Computed values

At the r2SCAN meta-GGA level, RhPdBe2 in Fm-3m, no. 225 shows an average volume per atom of 10.8 Å³/atom.
According to r2SCAN+rVV10, K4Hf3Se14 in C2/c, no. 15 has a theoretical density of 4.93 g/cm³ and a cohesive energy (E_coh) of 4.06 eV atom⁻¹.
At the r2SCAN meta-GGA level, CaAl3B in I4mm, no. 107 shows a heat of formation of -0.17 eV atom⁻¹.
According to r2SCAN meta-GGA, Ta2Pt3S8 in Pbam, no. 55 has a theoretical density of 7.43 g/cm³, a decomposition energy (negative if stable) of -22 meV per atom and a cohesive energy (E_coh) of 5.23 eV atom⁻¹.
At the r2SCAN meta-GGA level, Na2Nb4O11 in C2 shows a heat of formation of -2.79 eV atom⁻¹.
According to r2SCAN meta-GGA, KAlSiO4 in I-4, no. 82 has an ε_inf of 2.28, a frequency of the lowest-lying optical mode of 95 1/cm, a top of the phonon spectrum at Γ with the LO–TO correction applied of 1116 1/cm and a Pekar factor 1/ε∞ − 1/ε_0 of 0.255.
According to r2SCAN meta-GGA, thorium nitride fluoride in R-3m, no. 166 has a theoretical density of 9.34 g/cm³, a decomposition energy (negative if stable) of -121 meV per atom and a cohesive energy (E_coh) of 7.00 eV atom⁻¹.
At the r2SCAN meta-GGA level, MgPt in P4/mmm shows a heat of formation of -0.92 eV atom⁻¹. In experiments on MgPt (P213), the formation enthalpy is -157 kJ/mol, or -0.816 eV per atom (give or take 0.022, at 298 K, by solution calorimetry).
According to HSE06 hybrid DFT, CdTc2O7S in P3m1, no. 156 has a computed bandgap energy of 3.29 eV.
According to r2SCAN+rVV10, NaLi3TiSe4 in P-43m has a heat of formation of -1.34 eV atom⁻¹.
According to r2SCAN+D4, HfAs2Se2 in P-3m1, no. 164 has a net magnetization of 0.00 Bohr magnetons per atom.
According to r2SCAN meta-GGA, V4MoO13 in P1, no. 1 (remark: without LO-TO splitting) has a top zone-centre optical mode of 1040 1/cm.